With DFT-r2SCAN, we obtain for CdHg3SSe2Te (Cm) a volume per atom of 29.8 Å³ per atom.
With SOGGA11, we obtain for In3Al4P7 (R3m) a volume per atom of 22.7 Å³ per atom.
Calculations on MgHgZnSSe2 (Cc) with r2SCAN+D4 yield a volume per atom of 24.5 Å³ per atom.
With PET-OMAD-S (machine-learned potential), we obtain for Pd5Cd (P2/m) a volume per atom of 15.1 Å³ per atom.
With DFT-r2SCAN, we obtain for Mg3Hf3Cu3Zn2In (Imm2) a volume per atom of 17.1 Å³ per atom.
With DFT-PBEsol, we obtain for Mg3ZnO4 (Pmmm) (-1% uniaxial strain along [010]) a volume per atom of 9.4 Å³ per atom.
Calculations on zinc-blende GaSb (F-43m) with DFT-HSE06 yield a volume per atom of 28.8 Å³ per atom.
As measured, unstrained Sn (I41/amd) has a volume of 27.05 Å³/atom (diffraction). With DFT-PBEsol, we obtain for beta-Sn (I41/amd) (+1.6% biaxial strain in the (100) plane) a volume per atom of 27.0 Å³ per atom.
Calculations on Mg5ZnO6 (P4/mmm) with DFT-PBEsol yield a volume per atom of 9.4 Å³ per atom.
With DFT-PBEsol, we obtain for Mg4PdAg2 (R-3m) a volume per atom of 18.8 Å³ per atom.
With DFT-PBEsol, we obtain for K2PbZrTe4 (P2/m) a volume per atom of 34.2 Å³ per atom.
Calculations on La2AuSi3 (P-6m2) with PET-OMat-S (machine-learned potential) yield a volume per atom of 22.6 Å³ per atom.
Calculations on Y5Ge (C2/m) with PET-OMat-S (machine-learned potential) (remark: doubtful) yield a volume per atom of 30.4 Å³ per atom.
Calculations on B2BrI5 (Pm) (at 8 GPa) with PET-OMat-S+D3(BJ) (machine-learned potential) yield a volume per atom of 25.7 Å³ per atom.
Calculations on KLi2As (R3m) with MS0 yield a volume per atom of 25.1 Å³ per atom.
With LAK, we obtain for Sc3AuIn2 (P4/mmm) a volume per atom of 22.5 Å³ per atom.
Calculations on ZrTiSn (P4/nmm) with optB88-vdW yield a volume per atom of 20.9 Å³ per atom.
With DFT-HSE06, we obtain for Zn5Ag (P4/mmm) a volume per atom of 15.4 Å³ per atom.
Calculations on In2Te (Cmcm) with DFT-r2SCAN yield a volume per atom of 30.7 Å³ per atom.
With HSEsol, we obtain for BaLa (P-6m2) a volume per atom of 45.8 Å³ per atom.
Calculations on C2GeSi5 (Pmm2) with DFT-HSE06 yield a volume per atom of 15.1 Å³ per atom.
Calculations on In4NP3 (P3m1) with DFT (LDA) yield a volume per atom of 22.2 Å³ per atom.
With MACE-MPA-0 (machine-learned potential), we obtain for LaZn2Ge2 (C2/m) a volume per atom of 20.2 Å³ per atom.
As measured, MoO3 (Pnma) has a volume of 12.69 Å³/atom (diffraction). With DFT-PBEsol, we obtain for MoO3 (P63) a volume per atom of 12.1 Å³ per atom.
Calculations on SrMgBr2 (R-3m) with MACE-MPA-0 (machine-learned potential) yield a volume per atom of 51.5 Å³ per atom.
Calculations on AgPbBr3 (Pm) (+1.2% biaxial strain in the (001) plane) with DFT-PBEsol yield a volume per atom of 36.0 Å³ per atom.
With PET-OMAD-S (machine-learned potential), we obtain for NaBaAgSnS4 (I-4) a volume per atom of 25.1 Å³ per atom.
Calculations on Nb2Sn (Fmmm) with TM yield a volume per atom of 18.8 Å³ per atom.
Calculations on Ag2ZnSiTe4 (I-42m) with DFT-HSE06 yield a volume per atom of 30.2 Å³ per atom.
With r2SCAN-L, we obtain for LaAl2Si2 (P-3m1) (+3% biaxial strain in the (0001) plane) a volume per atom of 22.3 Å³ per atom.
Experiment gives unstrained PbTiO3 (P4mm) a volume of 12.68 Å³/atom (298 K, diffraction). With DFT-PBEsol, we obtain for tetragonal PbTiO3 (P4mm) (+1% biaxial strain in the (100) plane) a volume per atom of 12.9 Å³ per atom.
Calculations on InGa2AlSb4 (P-42m) with DFT (LDA) yield a volume per atom of 29.4 Å³ per atom.